DFT results

According to optB86b-vdW, ulexite (NaCaB5O6(OH)6·5H2O) has an elastic stiffness c33 of 68.0 GPa, an elastic stiffness c44 of 19.3 GPa and an elastic stiffness c66 of 13.9 GPa.
At the HSEsol level, kotoite-type Ni3B2O6 shows a volume of 8.8 A^3/atom. Measurements on Ni3B2O6 (Pnnm) find a volume of 9.07 Å³/atom (diffraction).
At the G₀W₀@r2SCAN level, PdK2Se10 in No. 55 (on the r2SCAN+rVV10 structure) shows a calculated E_g^dir of 1.77 eV.
At the r²SCAN level, InSb-I shows a volume of 35.3 A^3/atom. Measurements on it find a volume of 33.85 Å³/atom (diffraction).
At the optB86b-vdW level, Ga3SmK3B12S12I in No. 182 shows an enthalpy of formation of -0.84 eV/atom.
At the AM05 level, pyrite-type ZnS2 shows a cell parameter a of 5.901 Å. As measured, it has a = 5.954 Å (pyrite, synthesized under high pressure).
At the optB86b-vdW level, rutile ZnF2 shows an elastic stiffness c33 of 190 GPa, an elastic stiffness c44 of 34.1 GPa and an elastic stiffness c66 of 79.9 GPa. In experiments on ZnF2 (P42/mnm), the C33 is 192.2 GPa, the C44 is 39.5 GPa and the C66 is 80.7 GPa.
At the B3LYP level, CuHg(SeO3)2 in P21/c (remark: it relaxed far from the starting structure) shows a calculated E_g^dir of 3.86 eV.
At the HSE06+D3 level, AlSrLiF6 (LiSAF) shows an elastic stiffness c33 of 107 GPa, an elastic stiffness c44 of 47.3 GPa and an elastic stiffness c66 of 33.7 GPa.
According to r2SCAN+rVV10, Ti2Na2As2O in No. 139 has a cell parameter a of 4.055 Å and a lattice parameter c of 15.121 Å. Experiment gives it a = 4.081, c = 15.331 Å (anti-K2NiF4 type, 310 K, powder neutron diffraction).
At the RPBE level, spinel ZnGa2O4 in Fd-3m shows a cell parameter a of 8.528 Å. In experiments on it, a = 8.32 Å (spinel).
According to HSE, zircon VTbO4 (remark: 4f levels left out) has a calculated E_g^dir of 4.59 eV.
According to revPBE, Ag3Ba4Ge20 in No. 223 has a cell parameter a of 11.093 Å. As measured, Ag3Ba4Ge20 (Pm-3n) has a = 10.84 Å (diffraction).
At the MS2 level, orthorhombic LaInO3 in Pnma shows a volume of 14.0 A^3/atom. Experimentally, LaInO3 (Pnma) has a volume of 13.97 Å³/atom (295 K, diffraction).
At the vdW-DF3-opt2 level, TaCl3 in No. 12 shows a cell parameter a of 6.123 Å, a length of lattice vector b of 9.790 Å, a lattice parameter c of 6.319 Å and an angle between the a and c axes of 106.40 degrees.
At the revPBE level, Er-211 (CuEr2BaO5) (remark: in its own antiferromagnetic order; 4f moments left out) shows a net magnetic moment μ of 0.00 μB/atom.
At the MS2 level, sphalerite-type CdTe shows a calculated E_g^dir of 1.00 eV. As measured, it has a band gap of 1.44 eV.
According to r2SCAN-L, CoP2 in No. 14 has a cell parameter a of 5.553 Å, a length of lattice vector b of 5.551 Å, a lattice parameter c of 5.616 Å and an angle between the a and c axes of 114.16 degrees. In the lab, it shows a = 5.55, b = 5.54, c = 5.61 Å (powder, on the paper's own axes).
At the B3LYP level, WOCl4 in I4 (remark: it relaxed far from the starting structure) shows a top Γ-point phonon frequency ν_max with the long-range dipole-dipole (LO-TO) correction of 934 cm⁻¹.
According to LDA, spinel ZnCr2S4 in Fd-3m has a bulk modulus B_0 of 103 GPa. Experimentally, ZnCr2S4 (Fd-3m) has a bulk modulus of 96 GPa (300 K, synchrotron powder XRD in a diamond anvil cell with helium).
At the r2SCAN0 level, 1T-TiSe2 shows a calculated E_gap of 0.89 eV. As measured, it has a band gap of 0.08 eV (1T, normal state (1x1x1), 300 K, ARPES).
At the r²SCAN level, Fe3P in I-4 shows a μ_spin(Fe) of 2.66 Bohr magnetons. In experiments on Fe3P (I-4), the ordered moment is 1.25 μB (for Fe, neutron diffraction).
According to rVV10, cerussite (PbCO3) in Pnma has a volume of 13.8 A^3/atom. As measured, it has a volume of 13.50 Å³/atom (diffraction).
At the BEEF-vdW level, LiEuPSe4 in Ama2 shows a cell parameter a of 9.844 Å, a length of lattice vector b of 10.050 Å and a lattice parameter c of 7.696 Å. Experimentally, LiEuPSe4 (Ama2) has a = 10.559, b = 10.415, c = 6.492 Å (crystal structure refinement, on the paper's own axes).